First-principles data

Ta2NbVO10 (Amm2), neutral O vacancy (site 1 of 6), 28-atom cell | DD-r2SCANH | computed largest energy gap near the Fermi level 3.333 eV | computed energy separation between the highest filled and lowest empty states 3.333 eV | total magnetization of the cell 2 μ_B | maximum local spin moment 0.797 μ_B
BSF (Amm2), neutral S self-interstitial, 24-site supercell | DD-r2SCANH | computed largest energy gap near the Fermi level 4.421 eV | computed energy separation between the highest filled and lowest empty states 4.421 eV
Mg2CdZn3S6 (Cm), neutral Zn vacancy (site 1 of 3), 48-atom cell | r2SCAN (remark: doubtful: the moment doesn't fit the electron count, so bands are partly filled on this k-mesh) | computed largest energy gap near the Fermi level 2.678 eV | computed energy separation between the highest filled and lowest empty states 0.000 eV
Ba3W2O9 (R-3c) | HSE06 | computed largest energy gap near the Fermi level 5.130 eV | computed energy separation between the highest filled and lowest empty states 5.130 eV
GeSe2 (I-42d) | B1WC | computed largest energy gap near the Fermi level 2.433 eV | computed energy separation between the highest filled and lowest empty states 2.433 eV; vs lab value: GeSe2 (amorphous): optical gap 2.1 eV (298 K)
CsCl2 (I4/mmm), neutral Cl vacancy (6-fold site), 30-atom cell | r2SCAN+D4 | computed largest energy gap near the Fermi level 1.194 eV | computed energy separation between the highest filled and lowest empty states 1.194 eV
orthorhombic lithium thioindate | OFR2 | computed largest energy gap near the Fermi level 2.389 eV | computed energy separation between the highest filled and lowest empty states 2.389 eV; vs lab value: band gap 3.57 eV (orthorhombic)
Ag3PSe4 (P-43n) | DD-r2SCANH | computed largest energy gap near the Fermi level 1.090 eV | computed energy separation between the highest filled and lowest empty states 1.090 eV
Cu2ZnSnS4 (Pmn21), Nb substituting for Sn, 1 in 4 | r2SCAN+rVV10 | computed largest energy gap near the Fermi level 0.399 eV | computed energy separation between the highest filled and lowest empty states 0.184 eV
rutile GeO2 (P42/mnm), W substituting for Ge, 1 in 16 | HISS (remark: doubtful) | computed largest energy gap near the Fermi level 2.200 eV; vs lab value: undoped GeO2 (rutile, P42/mnm): band gap 4.6 eV
Rb2ZnTe2 (Ibam), substitutional As impurity at the Te site, 1-in-12 replacement | PBEsol+D3 | computed largest energy gap near the Fermi level 1.405 eV | computed energy separation between the highest filled and lowest empty states 0.317 eV
monoclinic lithium barium phosphate, substitutional N impurity at the O site (site 2 of 4), 1-in-24 replacement | HSE06 | computed largest energy gap near the Fermi level 3.018 eV | computed energy separation between the highest filled and lowest empty states 2.545 eV | total magnetization of the cell 1 μ_B | maximum local spin moment 0.549 μ_B
chalcopyrite ZnSiP2 (I-42d), Ni substituting for Zn, 1 in 8 | HSE06 (remark: doubtful) | computed largest energy gap near the Fermi level 0.826 eV; vs lab value: undoped ZnSiP2 (I-42d): band gap 2.08 eV (300 K, pseudodirect, reflectance spectra)
Cd4Hg3Te7 (P1), neutral Cd-on-Hg antisite defect (site 3 of 3), 28-site supercell | mBJ | computed largest energy gap near the Fermi level 0.969 eV | computed energy separation between the highest filled and lowest empty states 0.969 eV
Al6N3P2As (Pm) | HSE06 | computed largest energy gap near the Fermi level 0.390 eV | computed energy separation between the highest filled and lowest empty states 0.390 eV
ZrW2O8 (zirconium tungstate), sheet | HSE06 | computed largest energy gap near the Fermi level 5.202 eV | computed energy separation between the highest filled and lowest empty states 5.202 eV
Cu2HgGeS3Se (Cm), substitutional Cd impurity at the Hg site, 1-in-4 replacement | r2SCAN | computed largest energy gap near the Fermi level 0.295 eV | computed energy separation between the highest filled and lowest empty states 0.295 eV
Sb2SSeI2 (Pm), Cl substituting for S, 1 in 4 | HSE06+D3(BJ) | computed largest energy gap near the Fermi level 1.329 eV | computed energy separation between the highest filled and lowest empty states 0.000 eV
chalcopyrite ZnSnAs2 (I-42d), Sc substituting for Zn, 1 in 8 | r2SCAN+rVV10+SOC | computed largest energy gap near the Fermi level 0.430 eV | computed energy separation between the highest filled and lowest empty states 0.000 eV; vs lab value: undoped ZnSnAs2 (I-42d): band gap 0.7 eV (polycrystal, thermal gap from Arrhenius slope of high-temperature conductivity)
K3NaCu2As2 (Pm) | HSE06 | computed largest energy gap near the Fermi level 1.511 eV | computed energy separation between the highest filled and lowest empty states 1.511 eV
In7AlP4As4 (Cmm2), neutral P-on-As antisite defect (next to 4 In), 32-site supercell | M08-HX | computed largest energy gap near the Fermi level 3.300 eV | computed energy separation between the highest filled and lowest empty states 3.300 eV
CdAlSbSe (R3m), substitutional Bi impurity at the Sb site, 1-in-16 replacement | r2SCAN | computed largest energy gap near the Fermi level 0.851 eV | computed energy separation between the highest filled and lowest empty states 0.851 eV
MgZnSiO4 (C2/m), neutral Mg monovacancy (site 1 of 2), 28-site supercell | PBEsol | computed largest energy gap near the Fermi level 3.319 eV | computed energy separation between the highest filled and lowest empty states 0.000 eV
HfSnS4 (P3m1), neutral S vacancy (site 4 of 8), 48-atom cell | vdW-DF2 | computed largest energy gap near the Fermi level 0.593 eV | computed energy separation between the highest filled and lowest empty states 0.593 eV